DFT results

Mo3VS4Se4 [P3m1]
functional: PBE+D3(BJ)
near-Fermi-level density of states (DOS, window half-width ≈ 0.4 eV): 0.142 states/eV per atom
spin polarization P close to the Fermi level: -19.50 %
highest spin magnetic moment among all atomic sites: 0.750 μB

indium aluminum nitride (In<sub>2</sub>AlN<sub>3</sub>) [Immm, #71]
functional: SevenNet-l3i5+D3(BJ) (machine-learned potential)
Hill shear modulus: 94.57 GPa
E<sub>VRH</sub>: 246.6 GPa

In<sub>2</sub>GaAlP<sub>2</sub>As<sub>2</sub> [Cm, #8]
functional: PET-OMat-S (machine-learned potential)
cell volume per atom: 25.0 A^3/atom

tungsten molybdenum telluride (WMo<sub>3</sub>Te<sub>8</sub>) [Pmm2, #25], +1.6% equibiaxial strain in (010)
functional: DFT-PBE
computed electronic band gap: 0.69 eV

Si<sub>2</sub>CGe [R3m, #160]
functional: PET-MAD-S 1.6 (machine-learned potential)
formation enthalpy: 0.29 eV per atom

strontium tin phosphide (SrSnP) [P-6m2, #187]
functional: DFT-PBE
computed electronic band gap: 0.00 eV
observed: SrSnP (P4/nmm): band gap = 0 eV (a metal, no gap)

titanium ruthenium oxide (TiRuO<sub>4</sub>) [Pmn2<sub>1</sub>, #31]
functional: DFT-PBEsol
longest O–neighbour distance in the first coordination sphere: 1.988 Å

3R-MoS2 [R3m], +2.4% uniaxial strain along [11-20]
functional: PBE+D3(BJ)
cell parameter a: 3.157 Å
lattice parameter c: 17.87 Å
crystallographic density D<sub>x</sub>: 5.095 g/cm³
average nearest-neighbor distance ⟨d<sub>NN</sub>⟩: 2.392 Å
shortest center-to-vertex distance in the S coordination polyhedron: 2.391 Å
longest S–neighbour distance in the first coordination sphere: 2.412 Å
observed: unstrained MoS2 (3R, R3m): a = 3.16, c = 18.33 Å, density = 5.0098 g/cm³ (single crystal)

Ru<sub>11</sub>Rh intermetallic [Amm2, #38]
functional: DFT-PBEsol
wavenumber of the lowest-lying optical phonon at the Brillouin zone centre (negative if imaginary): 130.6 cm⁻¹

zirconium indium sulfide (Zr<sub>2</sub>InS<sub>3</sub>) [P-3m1, #164], +1.6% equibiaxial strain in (10-10)
functional: rVV10
near-Fermi-level density of states (DOS, window half-width ≈ 0.2 eV): 0.487 states/eV per atom

Ni<sub>3</sub>Au<sub>5</sub> intermetallic [P4mm, #99]
functional: PET-OMat-S (machine-learned potential)
remark: without LO-TO splitting
highest optical phonon frequency at Γ: 230 cm⁻¹

calcite-type AlBO3 [R-3c]
functional: HSE06@PBE
computed lowest direct band-gap energy E<sub>dir</sub>: 8.027 eV

Ba<sub>5</sub>Bi<sub>3</sub> intermetallic [P6<sub>3</sub>/mcm, #193], uniaxial strain ε = +2% along [1-100]
functional: PET-OMat-S (machine-learned potential)
strain-induced change in total energy: 2.278 meV atom⁻¹
σ (uniaxial, tension positive): 0.780 GPa

CaMnO3 [Pm-3m], at 2.5 GPa
functional: LDA+U
highest spin magnetic moment among all atomic sites: 2.860 μB
observed: CaMnO3 (perovskite, Pnma) at ambient pressure: ordered moment = 2.6 μB (for Mn, neutron diffraction)

HfZrNi<sub>6</sub> intermetallic [P-6m2, #187]
functional: PET-OMat-S (machine-learned potential)
remark: without LO-TO splitting
highest optical phonon frequency at Γ: 250 cm⁻¹

Zn3SSeTe [Cm]
functional: MACE-MPA-0 (machine-learned potential)
cell volume per atom: 24.3 A^3/atom

SiP, sheet
functional: LAK
remark: doubtful
electron band mass: 0.28 m_0

scandium indium aluminum sulfide (ScInAl<sub>2</sub>S<sub>6</sub>) [R3, #146]
functional: MACE-MPA-0 (machine-learned potential)
wavenumber of the lowest-lying optical phonon at the Brillouin zone centre (negative if imaginary): 90.59 cm⁻¹

sodium zinc antimonide (Na<sub>6</sub>ZnSb<sub>2</sub>) [C2/m, #12]
functional: DFT-PBE
near-Fermi-level density of states (DOS, window half-width ≈ 0.2 eV): 0.268 states/eV per atom

In4Ga4As7Sb [Amm2], -2.4% uniaxial strain along [100]
functional: DFT-PBEsol
cell volume per atom: 25.8 A^3/atom

iron antimonide (Fe<sub>2</sub>Sb) [P4/nmm, #129]
functional: LAK
near-Fermi-level density of states (DOS, window half-width ≈ 0.2 eV): 0.451 states/eV per atom
spin polarization P close to the Fermi level: -25.89 %
highest spin magnetic moment among all atomic sites: 2.929 μB

Au<sub>2</sub>GeP<sub>2</sub> [Cmcm, #63], same cell size and shape as Au<sub>2</sub>PbP<sub>2</sub>
functional: DFT-PBE
wavenumber of the lowest-lying optical phonon at the Brillouin zone centre (negative if imaginary): -49.93 cm⁻¹

Pb<sub>3</sub>Mg<sub>2</sub>S<sub>3</sub>Se<sub>2</sub> [R3m, #160]
functional: DFT-PBE
electron band mass: 0.32 m_0

MgPb<sub>3</sub> intermetallic [Pm-3m, #221]
functional: TPSS
remark: doubtful
near-Fermi-level density of states (DOS, window half-width ≈ 0.2 eV): 0.426 states/eV per atom
average Fermi velocity: 6.975 10⁵ m/s

rubidium silver iodide (RbAgI<sub>2</sub>) [P-3m1, #164]
functional: PBE+D3(BJ)
electron band mass: 0.24 m_0

Cd5HgS3Se3 [Cm], +1% biaxial strain in the (001) plane
functional: DFT-PBE
hole eff. mass (directional harmonic avg.): 0.154 m_0
strain-induced change in total energy: 1.084 meV atom⁻¹
average in-plane stress (tensile positive): 0.600 GPa

YLaSi<sub>2</sub>O<sub>7</sub> [C2, #5]
functional: DFT-PBE
Hill shear modulus: 45.84 GPa
E<sub>VRH</sub>: 122.4 GPa
Poisson's ratio from the Hill-averaged bulk and shear moduli: 0.335
speed of sound (longitudinal, polycrystalline): 6.593 km/s
transverse wave speed c<sub>T</sub> in a polycrystalline solid: 3.281 km/s

cobalt silicide (CoSi) [Fm-3m, #225]
functional: DFT-PBE
remark: doubtful: it includes the strain energy of another functional's geometry
ΔE (vs. P213 phase): 708.9 meV atom⁻¹

niobium nitride (NbN) [I4<sub>1</sub>md, #109]
functional: DFT (LDA)
Hill shear modulus: 258.5 GPa
E<sub>VRH</sub>: 623.9 GPa
C<sub>11</sub>: 760.4 GPa
C<sub>12</sub>: 168.8 GPa
C<sub>13</sub>: 164.4 GPa
observed: NbN (hexagonal): Young's modulus = 480 GPa; NbN (phase not stated): shear modulus = 156 GPa (isotropic average)

barium titanium tin oxide (Ba<sub>2</sub>TiSnO<sub>6</sub>) [P4/mmm, #123]
functional: DFT-HSE06
computed electronic band gap: 3.22 eV

Nb<sub>2</sub>CrFe intermetallic [P4/mmm, #123]
functional: SevenNet-0 (machine-learned potential)
cell volume per atom: 14.4 A^3/atom

barium chloride (BaCl<sub>2</sub>) [Pnma, #62], -2.25% equibiaxial strain in (100)
functional: rSCAN
hole eff. mass (directional harmonic avg.): 1.268 m_0